First-principles data

magnesium monosulfide (MgS) [P63mc, #186] by PBEsol (remark: without LO-TO splitting) → top zone-centre optical mode 394 1/cm; vs measured: MgS (Fm-3m): highest zone-centre phonon 240 cm⁻¹ (infrared spectroscopy)
PtW [P4/mmm, #123] by PBE (remark: without LO-TO splitting) → top zone-centre optical mode 159 1/cm
rhombohedral molybdenum(IV) sulfide, (0001) plane strained biaxially by +1.5% by PBE+D3(BJ) (remark: without LO-TO splitting) → top zone-centre optical mode 456 1/cm; vs measured: unstrained MoS2 (P63/mmc): highest zone-centre phonon 470 cm⁻¹ (300 K, infrared reflectivity)
1T-hafnium(IV) sulfide [P-3m1, #164], uniaxial [1-100] strain of +1% by r2SCAN+D3(BJ)-ATM (remark: without LO-TO splitting) → top zone-centre optical mode 332 1/cm; vs measured: unstrained HfS2 (P-3m1): highest zone-centre phonon 338 cm⁻¹ (Raman at room temperature)
strontium titanium oxide (SrTiO3) [P4mm, #99] by PBEsol (remark: without LO-TO splitting) → top zone-centre optical mode 545 1/cm; vs measured: SrTiO3 (cubic perovskite, Pm-3m): highest zone-centre phonon 546.1 cm⁻¹ (single crystal, 300 K, FTIR reflectivity)
vacancy-ordered double perovskite cesium hexachlorostannate(IV) by PET-OMAD-S (machine-learned potential) (remark: without LO-TO splitting) → top zone-centre optical mode 293 1/cm; vs measured: highest zone-centre phonon 308 cm⁻¹ (vacancy-ordered double perovskite, powder, Raman spectroscopy)
Ru4Mo3Ti [Cmmm, #65] by PET-OMat-S (machine-learned potential) (remark: without LO-TO splitting) → top zone-centre optical mode 278 1/cm
wurtzite zinc(II) sulfide, uniaxial [11-20] strain of +0.8% by PBEsol (remark: without LO-TO splitting) → top zone-centre optical mode 336 1/cm; vs measured: unstrained ZnS (F-43m): highest zone-centre phonon 277 cm⁻¹ (Raman scattering at room temperature)
BaCdPF [P4/nmm], +4.5% biaxial strain in the (001) plane, other dimensions held by LDA (remark: without LO-TO splitting) → top zone-centre optical mode 270 1/cm
ordered CuCl0.5I0.5 [R-3m, #166] by MACE-MPA-0 (machine-learned potential) (remark: without LO-TO splitting) → top zone-centre optical mode 153 1/cm
ordered AuCl0.5I0.5 [P4mm, #99] by MACE-MPA-0+D3(BJ) (machine-learned potential) (remark: without LO-TO splitting) → top zone-centre optical mode 165 1/cm
antifluorite diberyllium carbide by r2SCAN (remark: without LO-TO splitting) → top zone-centre optical mode 706 1/cm
InBN2 [P-6m2] by LDA (remark: without LO-TO splitting) → top zone-centre optical mode 935 1/cm
Pd3Li [Pm-3m] by revPBE (remark: without LO-TO splitting) → top zone-centre optical mode 362 1/cm
ordered Sn0.5Si0.5P [P3m1, #156] by PBE (remark: without LO-TO splitting) → top zone-centre optical mode 502 1/cm
In4TeSeS2 [Fmm2] by MACE-MPA-0 (machine-learned potential) (remark: without LO-TO splitting) → top zone-centre optical mode 303 1/cm
wurtzite MgTe [P63mc], -1% biaxial strain in the (11-20) plane by PBEsol (remark: without LO-TO splitting) → top zone-centre optical mode 263 1/cm
zirconium oxide (ZrO2) [P42/nmc, #137] by r2SCAN+SOC (remark: without LO-TO splitting) → top zone-centre optical mode 647 1/cm; vs measured: highest zone-centre phonon 648 cm⁻¹ (tetragonal, powder, Raman spectroscopy)
tantalum monophosphide (TaP) [P-6m2, #187] by PBEsol (remark: without LO-TO splitting) → top zone-centre optical mode 368 1/cm; vs measured: TaP (I41md): highest zone-centre phonon 411 cm⁻¹ (single crystal, Raman at room temperature)
BaSiCO [P3m1, #156] by SevenNet-0 (machine-learned potential) (remark: without LO-TO splitting) → top zone-centre optical mode 758 1/cm
niobium hemicarbide (Nb2C) [P-3m1, #164], (0001) plane strained biaxially by +0.5% by PBE (remark: without LO-TO splitting) → top zone-centre optical mode 599 1/cm
rutile titanium(IV) oxide, (110) plane strained biaxially by -3% by LDA (remark: without LO-TO splitting) → top zone-centre optical mode 889 1/cm; vs measured: unstrained TiO2 (P42/mnm): highest zone-centre phonon 828 cm⁻¹ (300 K, polarised Raman)
L12 Ni3Mn [Pm-3m, #221] by SevenNet-0 (machine-learned potential) (remark: without LO-TO splitting) → top zone-centre optical mode 272 1/cm
ordered Ga0.2Al0.8P [R3m, #160] by PBEsol (remark: without LO-TO splitting) → top zone-centre optical mode 470 1/cm
trisilicon tetranitride (Si3N4) [I-43d, #220], using the Ge3N4 cell parameters by PBE (remark: without LO-TO splitting) → top zone-centre optical mode 715 1/cm; vs measured: unstrained Si3N4 (P63/m): highest zone-centre phonon 1047 cm⁻¹ (Raman)
zinc-blende GaAs [F-43m], +1.5% biaxial strain in the (110) plane, other dimensions held by GFN1-xTB (tight binding) (remark: without LO-TO splitting) → top zone-centre optical mode 205 1/cm; vs measured: unstrained GaAs (F-43m): highest zone-centre phonon 267.5 cm⁻¹ (zone-centre TO phonon)
titanium monosilicide (TiSi) [Cmmm, #65] by PBEsol (remark: without LO-TO splitting) → top zone-centre optical mode 365 1/cm
ZnAu2O4 [I41/amd, #141] by MACE-MPA-0 (machine-learned potential) (remark: without LO-TO splitting) → top zone-centre optical mode 611 1/cm
CsGeI2Br [Pmmm], +1% biaxial strain in the (001) plane by PBEsol (remark: without LO-TO splitting) → top zone-centre optical mode 141 1/cm
WAl2NbCo8 [P3m1] by PET-OMat-S (machine-learned potential) (remark: without LO-TO splitting) → top zone-centre optical mode 397 1/cm
NaCl-type hafnium(IV) carbide by TPSS (remark: without LO-TO splitting) → top zone-centre optical mode 440 1/cm
tantalum disulphide (TaS2) [P63/mmc, #194], using the TaSe2 cell parameters by PBE+D3(BJ) (remark: without LO-TO splitting) → top zone-centre optical mode 381 1/cm; vs measured: unstrained TaS2 (2H, P63/mmc): highest zone-centre phonon 400 cm⁻¹ (Raman spectroscopy)